DFT results

r2SCAN+rVV10 predicts that CaMg2Bi2 in P-3m1 has a volume per atom of 29.7 Å3/atom. Experimentally, CaMg2Bi2 (P-3m1) has a volume of 29.57 Å³/atom (173 K, diffraction).